First-principles data

AlTaMoC (P63mc)
functional: DFT-r2SCAN
volume: 13.8 Å³ per atom

Cu2BaSi (Pmmn)
functional: DFT-PBEsol
elastic Debye temperature: 255.4 K

BeCdGe2As4 (I-42m)
functional: PBEsol+D3(BJ)
remark: doubtful: it includes the strain energy of another functional's geometry
formation energy: -0.01 eV per atom

CuKO (I4/mmm), +3% biaxial strain in the (001) plane
functional: r2SCAN+D3(BJ)
volume: 19.9 Å³ per atom
measured: unstrained CuKO (I4/mmm): volume 19.82 Å³/atom (diffraction)

Ga6Si5 (R-3c)
functional: DFT-r2SCAN
lowest optical phonon at the zone centre (negative if imaginary): 52.29 cm⁻¹

AlGa3P2Sb2 (P3m1), on the lattice of Ga3AlAs2Sb2
functional: DFT-PBEsol
remark: without LO-TO splitting
highest zone-center phonon frequency: 389 cm⁻¹

BeHgCd2S4 (R3m)
functional: DFT-r2SCAN
lowest optical phonon at the zone centre (negative if imaginary): 21.81 cm⁻¹

HSbS2 (C2/m), +2.4% biaxial strain in the (010) plane
functional: DFT (LDA)
volume: 20.0 Å³ per atom

PdSbAs (Pmn21), +1.6% biaxial strain in the (001) plane
functional: DFT-HSE06
calculated band gap: 0.00 eV

SrAuZnGa (R3m)
functional: DFT-PBEsol
elastic Debye temperature: 205.0 K

rutile hafnium oxide, +1% biaxial strain in the (001) plane
functional: DFT-PBEsol
volume: 12.5 Å³ per atom
measured: unstrained HfO2 (P21/c): volume 11.53 Å³/atom (diffraction)

PtPd2MnO6 (Cmmm), +0.75% biaxial strain in the (001) plane
functional: DFT-PBEsol
net magnetic moment: 0.34 μB per atom

SnLiNaO3 (C2)
functional: DFT-r2SCAN
mean electronic relative permittivity: 2.988
long-wavelength refractive index (mean over directions): 1.729

CdSnGe2O6 (R3)
functional: DFT (LDA)
mean electron effective mass: 0.79 electron masses

SnMgS3 (R-3)
functional: HSE06+D3(BJ)
remark: without LO-TO splitting
highest zone-center phonon frequency: 382 cm⁻¹

Ba3Mg4O7 (Immm)
functional: DFT-r2SCAN
formation energy: -2.39 eV per atom

Na2K2CsH5 (C2/m)
functional: DFT-PBEsol
mean electronic relative permittivity: 3.093
long-wavelength refractive index (mean over directions): 1.759

Zr6CB5 (P4/mmm)
functional: SevenNet-l3i5 (machine-learned potential)
bulk modulus: 180 GPa

IrPSe (P213)
functional: DFT-HSE06
density: 10.30 g/cm³
mean distance to the nearest neighbour: 2.323 Å
lattice constant a: 5.798 Å
mean distance from the Ir site to its 6 nearest neighbours: 2.426 Å
measured: density 10.3 g/cm³ (pyrite type, 298 K, ordered, X-ray density), a = 5.798 Å (pyrite type, 298 K, ordered)

Nb2Ag4TlKS8 (Pm)
functional: DFT-HSE06
formation energy: -0.74 eV per atom

AlCd2LiSe4 (I-42m)
functional: DFT-HSE06
formation energy: -1.00 eV per atom

tin dioxide (SnO2) (Pnma)
functional: evGW@r2SCAN
calculated band gap: 3.26 eV
measured: SnO2 (P42/mnm): band gap 3.5 eV (n-type electrode)

Zn2W2NbTa3 (I4mm)
functional: DFT-PBEsol
calculated band gap: 0.00 eV

Ga3MgCa (I-4m2)
functional: DFT-r2SCAN
formation energy: -0.44 eV per atom

zinc selenide (ZnSe) (P3m1), +3% biaxial strain in the (0001) plane, other dimensions held
functional: DFT-r2SCAN
static dielectric constant: 10.3
measured: unstrained ZnSe (phase not stated): static permittivity 9.1 (single crystal, low frequency, cubic)

RuNi (R-3m)
functional: DFT (LDA)
volume: 11.8 Å³ per atom

LuY2La3Sb3P3 (Cm)
functional: DFT-r2SCAN
formation energy: -1.59 eV per atom

ZnIn2TiO6 (R3), -1.5% uniaxial strain along [0001]
functional: r2SCANh
calculated band gap: 3.78 eV

Y4Lu (I4/m)
functional: r2SCAN+SOC
calculated band gap: 0.00 eV

Zn2BeOTe2 (P63mc)
functional: r2SCAN+D3(BJ)-ATM
volume: 20.7 Å³ per atom

tungsten trifluoride (WF3) (C2/m)
functional: LDA (VWN)
calculated band gap: 0.49 eV

NbLuS4 (C2/c)
functional: BEEF-vdW
calculated band gap: 0.32 eV